DFT results

Calculations on the (10-10) surface of NiAs-type VP (P63/mmc) (5.4 Å film) with MS2 (remark: doubtful: it includes the strain energy of another functional's geometry) yield a surface energy of 1.8 J/m².
Calculations on a sheet of InS (R3m) (4 layers) with PET-MAD-S 1.6+D3(BJ) (machine-learned potential) yield a cleavage energy of 0.3 J/m².
With DFT-PBEsol, we obtain for orthorhombic Ti3SiO8 (C222, No. 21) a volume of 11 Å³ per atom.
Calculations on the (0001) face of low quartz (silica) (5.5 Å thick) with HSE06@PBE yield a theoretical smallest direct gap of 5.309 eV. Experimentally, bulk SiO2 (P42/mnm) has an optical gap of 8.75 eV (single crystal, 290 K, optical absorption threshold).
Calculations on a film, in (001) orientation, of KO4Cl (about 7 Å thick, with selenium in place of the outermost oxygen) with LAK yield an ionization potential of 6.0 eV.
Calculations on orthorhombic PdPBr (P2_12_12_1, No. 19) with DFT-PBE yield a lattice constant a of 5.774 Å, a lattice constant b of 6.728 Å, a lattice constant c of 6.750 Å, a density of 5.505 g/cm³, a mean distance to the nearest neighbour of 2.330 Å and a shortest distance between two atoms of 2.320 Å.
With r2SCAN0, we obtain for F_O (next to 2 Hf) in tetragonal HZO (HfZrO4) (P-4m2, No. 115) (with 25% fluorine) a theoretical widest gap near the Fermi level of 4.408 eV and a theoretical gap between filled and empty levels of 0.000 eV.
Calculations on neutral Li_Pd in cubic LiPd2Sb (lithium palladium antimonide) (Fm-3m, No. 225) (32-atom supercell, referenced to the pure elements) with DFT-PBE yield a defect formation energy of -0.1 eV.
Calculations on the (110) surface of CoFe (Pm-3m) (7.9 Å film) with DFT-PBEsol yield a net moment of 2.2 μB per atom.
Calculations on the wurtzite cadmium selenide (10-10) surface (P6_3mc, No. 186) (7.6 Å thick) with DFT-PBE yield a mean distance to the nearest neighbour of 2.611 Å, a distance between the film's outermost nuclei of 5.624 Å and a shortest distance between two atoms of 2.568 Å.
With DFT-r2SCAN, we obtain for C_N (next to 1 Ga, 2 Mg and 1 Sn) in monoclinic MgScGaSnN4 (Pm, No. 6) (+3.6% biaxial strain in the (100) plane (indexed on the ordered cell), 1 in 16) a theoretical widest gap near the Fermi level of 0.985 eV and a theoretical gap between filled and empty levels of 0.985 eV.
Calculations on tetragonal intermetallic RuCuAl2 (P4/mmm, No. 123) with DFT-PBEsol yield an energy of formation of -0.5 eV per atom.
With DFT-PBE, we obtain for orthorhombic CaPbSnHfO6 (Pmm2, No. 25) a mean electron mass of 0.61 electron masses.
Calculations on monoclinic ZrMo2S6 (zirconium molybdenum sulfide) (Cm, No. 8) with DFT (LDA) yield a density of states within about 0.2 eV of the Fermi level of 0.609 states/eV per atom.
Calculations on trigonal Hg2SSe (P3m1, No. 156) with PET-MAD-S 1.6 (machine-learned potential) yield a volume of 28 Å³ per atom.
With DFT-PBEsol, we obtain for Si3Ge5 (P-43m) (remark: doubtful) an energy of mixing from Si and Ge in the Fd-3m structure of 20.56 meV/atom.
With mBJ, we obtain for In_Ge in orthorhombic hafnium germanate (HfGeO4) (Cmmm, No. 65) (1 of 4 replaced) a theoretical widest gap near the Fermi level of 3.690 eV and a theoretical gap between filled and empty levels of 0.000 eV.
Calculations on rhombohedral Ga2Al3As4Sb (R3m, No. 160) with DFT-PBE (remark: without LO-TO splitting) yield a top optical phonon of 356 cm⁻¹.
With DFT-r2SCAN, we obtain for an atomically thin sheet of orthorhombic Ge2PBr (Pmn2_1, No. 31) (layer count 2) an ionization potential of 5.7 eV.
With DFT-PBEsol, we obtain for a film, in (100) orientation, of HfTiSi2 (hafnium titanium silicide) (≈7-Å-thick layer with the outermost Ti substituted by Ta, indices in the ordered crystal's lattice basis) a mean distance to the nearest neighbour of 2.484 Å, a height between the outermost atoms of 5.807 Å and a distance from a replaced site to the nearest atom of the rest of the film of 2.478 Å.
With DFT-PBE, we obtain for Sc2In2AlN5 (Imm2) a lattice constant a of 3.192 Å, a lattice constant b of 4.556 Å, a lattice constant c of 15.95 Å, a density of 5.964 g/cm³, a mean distance to the nearest neighbour of 2.206 Å and a mean distance from Sc to its 6 nearest neighbours of 2.250 Å.
Calculations on the (001) face of tetragonal diiron silicide (Fe2Si) (I4/mmm, No. 139) (8.8 Å thick) with DFT-r2SCAN yield a density of states within about 0.2 eV of the Fermi level of 0.778 states/eV per atom, a spin polarisation near the Fermi level of -48.65 % and a largest spin moment on one atom of 2.558 μB.
Calculations on C_N (3-fold site) in rhombohedral magnesium silicon nitride (MgSiN2) (R3m, No. 160) (1 of 14 replaced) with DFT-r2SCAN yield a net spin moment of the cell of 1 μB and a largest spin moment on one atom of 0.118 μB.
Calculations on monoclinic zirconium titanate (ZrTiO4) (P2_1, No. 4) with DFT-PBE yield a volume of 11 Å³ per atom.